Calculated properties

crystal	space group	system	functional	remark	result	measured
211 MAX phase Ti₂AlC	-	at 9 GPa	DFT (PBE)	without LO-TO splitting	highest-frequency Γ mode without LO–TO splitting 676 cm-1	-
Hf₃N₂O₃	Cmc2₁, #36	lattice parameters set to Ti₃N₂O₃ values	DFT (PBEsol)	-	nearest-neighbor distance averaged over all atoms 1.930 Å; mean Hf-site bond distance (CN = 6) 2.008 Å	-
Heusler VFe₂Al	-	ε = -4.5% along [001], all other strain components zero	DFT-LDA	doubtful	mean density of states in a window of roughly ±0.2 eV centred on EF 0.118 states/eV per atom	-
Sr₂ZrTiO₆	P4/mmm, #123	at 5 GPa	DFT (PBE)	without LO-TO splitting	highest-frequency Γ mode without LO–TO splitting 822 cm-1	-
WSi₂	P6/mmm, #191	-	DFT (PBEsol)	-	ρ 9.666 g/cm3; nearest-neighbor distance averaged over all atoms 2.513 Å; lattice parameter a 4.295 Å; lattice parameter c 2.581 Å; smallest separation between any tungsten atom and another atom 2.581 Å	WSi2 (C11b, I4/mmm): density = 9870 kg/m³
NaLiNi₂O₄	P2/m, #10	-	DFT (PBE)	-	V/N 9.4 Å3/atom	-
Ti₂Sn₂S₇Se	-	two-dimensional (2D) nanosheet, uniaxial Δa/a0 = +3.2% at fixed transverse dimensions, with a the shortest lattice vector	DFT-LDA	doubtful	energy relative to the unstrained structure 7.227 meV per atom	-
Pb₂ZrTiO₆	P4mm, #99	-	HSE06 hybrid DFT	-	calculated band-gap energy 3.79 eV	-
ordered Ge₀.₅Si₀.₅O₂	Cmmm, #65	-	DFT (PBEsol)	-	calculated minimum direct band gap 2.898 eV	-
Ce₄AuAgCu₂	Pmmm, #47	-	PET-OMat-S (machine-learned potential)	-	lowest q = 0 optical phonon frequency ν_opt (minus sign if imaginary) -27.96 cm-1	-
SrMnF₄	I4/mcm, #140	-	HSE06 hybrid DFT	-	largest on-site spin moment 4.212 Bohr magnetons	-
InGaCuO4	R3m	-	MACE-MPA-0 (machine-learned potential)	-	V/N 12.0 Å3/atom	-
L11 PtPd	R-3m	-2% biaxial strain in the (0001) plane	DFT (PBEsol)	-	mean density of states in a window of roughly ±0.2 eV centred on EF 1.750 states/eV per atom; Fermi velocity averaged over the Fermi surface 3.605 10⁵ m/s; energy relative to the unstrained structure 14.62 meV per atom; ⟨σ∥⟩ (tension positive) -8.482 GPa	-
TiN	Fm-3m, #225	at 9 GPa	DFT (PBE)	-	bulk modulus 315 GPa	TiN (rock salt (B1), Fm-3m) at ambient pressure: bulk modulus = 288 GPa
Mg₄PbSiO₈	F-43m, #216	-	optB88-vdW	-	polycrystalline shear modulus in the Voigt-Reuss-Hill approximation 66.93 GPa; Young's modulus (Voigt–Reuss–Hill average) 172.1 GPa; elastic modulus C11 201.0 GPa; elastic modulus C12 100.4 GPa; elastic modulus C44 81.04 GPa	-
wurtzite AlSb	-	+1.6% equibiaxial strain in (0001)	DFT (PBE)	-	V/N 30.8 Å3/atom	unstrained AlSb (F-43m): volume = 28.86 Å³/atom (diffraction)